Computed values

[r²SCAN+rVV10, harmonic] Ga2TeSe2 (I41md): 1D u_rms(Te) at 298 K (r2SCAN+rVV10) = 0.1478 Å
[r²SCAN, with a whole hole] TiBa₂OF₆ (#9), element: O, hole: whole: first inflection point of the O K-edge with a full core hole = 530.2 eV, position of the first O K-edge XANES peak (full core hole) = 530.7 eV, O K-edge XANES first-peak cross section (full core hole) = 1.130 Mb, O K-edge XANES main peak position with a full core hole = 530.7 eV
[DFT-r2SCAN] WLu₆O₁₂ (#148): density = 9.76 g/cm³, E_compound − E_competing phases = -10 meV per atom, atomization energy per atom = 7.18 eV atom⁻¹
[r²SCAN, with independent particles] BiCu3Ni4O12 (Im-3): imaginary refractive index k of the film at 248 nm = 1.09, optical constant n of the film at a wavelength of 248 nm = 1.63
[r²SCAN+U] NbCuO₃(101̄1) surface (#161): surface energy σ = 0.90 J/m²
[DFT-r2SCAN] Ga₃CuAs₂Te₂ (#5): modulus of rigidity (G) = 35 GPa, Young's modulus E = 88 GPa
[DFT-r2SCAN] CuBa (#194): 300 K resistivity of 8-nm-wide square nanowires from r2SCAN, corrected for spin-orbit interaction where applicable = 50.4 μΩ cm, electron Drude lifetime τD at room temperature from r2SCAN, with spin–orbit correction if any = 21.2 fs, ρph(77 K) from Ziman's formula (r2SCAN, with any SOC correction) = 6.84 μΩ cm, ħω_p (r²SCAN) = 2.68 eV, phonon-limited TCR at room temperature (r2SCAN, including any SOC correction) = 0.343 % per K, resistivity anisotropy ρ_max/ρ_min (r2SCAN, with any spin-orbit correction) = 1.06
[DFT-r2SCAN] MoB₃ (#166): minimum over directions of the phonon-limited resistivity ρ at room temperature (r2SCAN, with SOC correction if any) = 19.31 μΩ cm
[the bands' velocities (r²SCAN, with PBEsol's spin-orbit correction)] NbTa₄Ge₃ (#140), spin-orbit: if heavy: plasma frequency (r2SCAN, with any SOC correction) = 3.58 eV
[G0W0@r²SCAN] monoclinic In₂Ge₂O₇: calculated Eg,dir − Eg (G0W0, no excitonic effects) = 0.00 eV
[DFT-r2SCAN] CaBeO2 (P3121), (01-12) surface: surface energy σ = 1.36 J/m²
[r²SCAN+rVV10] Ti₂Sc₂O₇ (#12): net spin moment = 0.00 μB per atom
[PBE0] gamma-Ca₂SiO₄ (#62): volume per atom = 13.8 Å³ per atom [experiment: volume 13.72 Å³/atom (diffraction)]
[r²SCANh] Ga₂BaSiS₆ (#1): calculated electronic band gap = 3.85 eV [experiment: Ga2BaSiS6 (trigonal, R3): band gap 3.75 eV]
[DFT-r2SCAN] TiCrC2 (P63/mmc): net spin moment = 0.00 μB per atom
[r²SCAN with the coupling to phonons] Ti3InC4 (Pm-3m): r2SCAN electronic specific heat coefficient γ, including any spin-orbit correction = 6.51 mJ/(mol K²)